Within SevenNet-0 (machine-learned potential), the (11-20) surface of hexagonal Cu2TeSe (P-6m2) (slab thickness = 4.1 Å) is found to have a surface energy of 0.07 J/m2.
Neutral antisite Si on the C sublattice in rhombohedral Ge4Si3C (R3m) (32-atom supercell, referenced to the pure elements) was studied in LDA (remark: doubtful: it includes the strain energy of another functional's geometry), where its formation energy equals -3.22 eV.
Within PBE+D3(BJ), an ultrathin sheet of monoclinic WNbS4 (Cm) (1L) is found to have a work function of 5.86 eV.
Sb incorporated on the Te sublattice (next to 3 Ta) in trigonal WTaSe2Te2 (P3m1) (1 in every 8 substituted) was studied in PBE+D3(BJ) (remark: doubtful: the average over energy may be far from the value at the Fermi level itself, and can even change the other way), where its density of states within about 0.4 eV of the Fermi level equals 0.417 states/eV per atom.
Within GGA-PBE, a neutral Te vacancy in PdTeSe (P3m1) (27-atom cell, from the pure elements) (remark: doubtful: it includes the strain energy of another functional's geometry) is found to have a formation energy of 1.29 eV.
trigonal SiGe3O8 (P3) was studied in AM05, where its hole mass (harmonic mean over directions) equals 2.383 m_e.
Within GGA-PBEsol, Mn incorporated on the Sb sublattice in tetragonal Ga3SbS4 (I4/mmm) (1 in every 4 substituted) is found to have a density of states within about 0.4 eV of the Fermi level of 0.409 states/eV per atom, a spin polarisation near the Fermi level of -3.51 %, a net spin moment of the cell of 3.458 μB and a largest spin moment on one atom of 3.676 μB.
The (11-20) surface of rhombohedral AlGaHgO4 (R3m) (slab thickness = 7.8 Å) was studied in GGA-PBEsol, where its mean distance to the nearest neighbour equals 1.874 Å, its distance between the film's outermost nuclei equals 8.538 Å and its shortest distance between two atoms equals 1.775 Å.
Within GGA-PBE, the (11-20) surface of Ga2AlP2As (P3m1) (5.9 Å film) is found to have a surface energy of 0.77 J/m2.
Within GGA-PBEsol, the (110) surface of LaSO (Cmce) (5.4 Å film) is found to have an ionization energy of 3.99 eV.
Within GGA-PBE, a neutral Mg vacancy defect in tetragonal ZnCd2MgTe4 (I-4) (32 atoms/cell) (remark: doubtful) is found to have a net spin moment of the cell of 0.468 μB and a largest spin moment on one atom of 0.031 μB.
The (11-20) surface of trigonal CSi3 (P3m1) (slab thickness = 6.8 Å) was studied in PET-OMat-S (machine-learned potential), where its surface energy equals 0.73 J/m2.
Ge incorporated on the Si sublattice (next to 2 Hf, 6 Si, 1 Ti and 3 W) in orthorhombic HfW2TiSi4 (Pmm2) (with 25% germanium) was studied in r²SCAN (remark: doubtful: the cells may differ in a second way, such as a distortion that only some of them made, so their differences needn't come from the stated change), where its density of states within about 0.4 eV of the Fermi level equals 0.488 states/eV per atom.
Within GGA-PBEsol, a neutral S vacancy defect in a sheet of palladium disulfide (supercell of 24 atoms, under sulfur-rich conditions) is found to have a formation energy of 2.32 eV.
Within GGA-PBE, the (010) surface of TiSi (Cmmm) (12.6 Å film) is found to have a work function of 3.58 eV.
Within GGA-PBEsol, the (010) surface of orthorhombic copper dialuminide (Cmmm) (slab thickness = 11.6 Å) is found to have a calculated band gap of 0.00 eV. As measured, bulk CuAl2 (CuAl2 type, I4/mcm) has a band gap of 0 eV (a metal, no gap).
An ultrathin sheet of alpha-vanadium pentoxide (Pmmn) (2 layers thick) was studied in PBE+D3(BJ), where its ionization energy equals 8.77 eV.
triclinic NbTaTeSe7 (P1) was studied in r²SCAN, where its formation energy equals -0.54 eV/atom.
A neutral Te vacancy (site 3 of 4) in Al2Te3 (R3) (30-atom cell, Al-rich) was studied in r2SCAN+D3(BJ), where its formation energy equals 2.82 eV.
Sr2NiTeO6 (I4/m) was studied in HSE (remark: not the ground state), where its calculated widest gap near the Fermi level equals 3.684 eV, its calculated gap between filled and empty levels equals 3.684 eV and its largest spin moment on one atom equals 1.730 μB. As measured, Sr2NiTeO6 (C2/m) has a band gap of 3.71 eV (powder, 298 K, diffuse reflectance).
Within HSE, cubic Na6O2BrCl (Fm-3m) is found to have a calculated widest gap near the Fermi level of 3.540 eV and a calculated gap between filled and empty levels of 3.540 eV.
Within MACE-MPA-0+D3(BJ) (machine-learned potential), La2Si3N4O3 (P-421m) is found to have a volume of 12.8 Å³/atom.
An ultrathin sheet of monoclinic TeSeO6 (C2) (2 layers thick) was studied in r2SCAN+D3(BJ), where its cleavage energy equals 0.27 J/m2.
Within GGA-PBE, the (100) surface of IrCuAl4 (I422) (6.1 Å film) is found to have a mean distance to the nearest neighbour of 2.474 Å, a distance between the film's outermost nuclei of 5.069 Å and a shortest distance between two atoms of 2.448 Å.